Computed values

| compound | space group | system | theory | remark | result | lab value |
|---|---|---|---|---|---|---|
| K3Sr3P2Sb | P-62m | - | PET-OMAD-S (machine-learned potential) | without LO-TO splitting | highest zone-center phonon frequency 205 cm⁻¹ | - |
| V6Mo3Al2Zn | Immm | - | HISS | - | volume 13.8 Å³ per atom | - |
| HfNi3Zn4 | I4/mmm | - | HSE06 | - | calculated band gap 0.00 eV | - |
| Ti3N2 | R3m | - | PET-MAD-S 1.6 (machine-learned potential) | without LO-TO splitting | highest zone-center phonon frequency 626 cm⁻¹ | - |
| Cu₃S₂TaTe₂ | Cmm2, #35 | +3% axial strain in the [010] direction | PBEsol | - | volume 23.0 Å³ per atom | - |
| N₃WY | P2₁/m, #11 | - | RPA@r²SCAN | doubtful: it includes the strain energy of another functional's geometry | formation energy -0.99 eV per atom | - |
| C₃GeSi₄ | Pmm2, #25 | - | r2SCAN | doubtful: the k-mesh, or the interpolation on it, may be too coarse | longest distance from Ge to its first shell of neighbours 2.335 Å | - |
| K3ScCl6 | R-3 | - | HSE12 | without LO-TO splitting | highest zone-center phonon frequency 287 cm⁻¹ | - |
| LiSTl | P3m1, #156 | applied [0001]–[11̄00] shear of +1.12% | PBEsol | without LO-TO splitting | highest zone-center phonon frequency 374 cm⁻¹ | - |
| AlVO₄ (aluminum vanadate) | F4̄3m, #216 | - | LDA+U | - | Poisson's ratio (Hill average) 0.406; longitudinal speed of sound in a polycrystal 8.185 km/s; transverse speed of sound in a polycrystal 3.258 km/s; elastic Debye temperature 398.6 K | - |
| InOY₃ | Pm3̄m, #221 | - | r2SCAN | - | volume 21.7 Å³ per atom | - |
| M'-YTaO4 | P2/c | +3% shear strain between [010] and [100] | r2SCAN | without LO-TO splitting | highest zone-center phonon frequency 816 cm⁻¹ | unstrained YTaO4 (M' (modified monoclinic), P2/c): highest zone-centre phonon = 818 cm⁻¹ (powder, Raman-active modes only, Raman spectroscopy) |
| CO₂ (carbon dioxide) | C2/c, #15 | - | LDA | without LO-TO splitting | highest zone-center phonon frequency 2384 cm⁻¹ | CO2 (alpha-CO2 (cubic), Pa-3): highest zone-centre phonon = 2344 cm⁻¹ (film, 65 K, infrared transmission spectroscopy) |
| Al₂In₂NSb₃ | P3m1, #156 | - | SCAN+rVV10 | - | density of states within about 0.2 eV of the Fermi level 0.137 states/eV per atom | - |
| Mg₂Si₂Y | P4/mmm, #123 | +0.8% (001) biaxial strain | PET-OMAD-S (machine-learned potential) | - | volume 19.9 Å³ per atom | - |
| Ag₄HfSTe₃ | Cm, #8 | - | r²SCAN+rVV10+SOC | - | hole mass (harmonic mean over directions) 0.633 m_e | - |